Calculated properties

* V₄AuSnC₂ (P6̄m2, #187): PBEsol+DMFT calculated E_gap 0.0 eV
* rutile-type SiO₂: DFT (LDA) calculated E_gap 5.6 eV; vs measured: optical gap 8.75 eV (single crystal, 290 K, optical absorption threshold)
* MnNiAl (P4/nmm): DFT-HSE06 calculated E_gap 0.0 eV
* Sc₂LaBiO₆ (Cc, #9): DSH calculated E_gap 5.3 eV
* InRhTe₂ (R3̄m, #166): optB88-vdW calculated E_gap 0.0 eV
* Sc₄Ga₃N₇ (R3m, #160): DFT (LDA) calculated E_gap 0.5 eV
* FeCoSn₄ (I422, #97): DFT-HSE06 calculated E_gap 0.0 eV
* Sr2BaCaMg2P2As2 (Cm): PBE0 calculated E_gap 2.4 eV
* TaRh2Al (I4/mmm): DFT (LDA) calculated E_gap 0.0 eV
* CrAg3S4 (P-43m), on the lattice of CrAg3Se4: DFT-HSE06 calculated E_gap 0.0 eV
* PbCl₄ (C2/c, #15), 3 GPa: GW (G₀W₀@HSE06) calculated E_gap 3.6 eV
* TiSnO4 (I-4m2): DFT-PBEsol calculated E_gap 2.4 eV